Simulation summary

When Ge1 S1 Sc2 Te3 (R3m) is calculated with rVV10, the volume is 27 Å³/atom.
We ran MACE-MPA-0 (machine-learned potential) on FeGa3 (P42/mnm) (remark: without LO-TO splitting) and found that its highest zone-center phonon frequency is 321 cm-1. In experiments on it, the highest zone-centre phonon is 332 cm⁻¹ (at 300 K, by infrared reflectance, on a single crystal).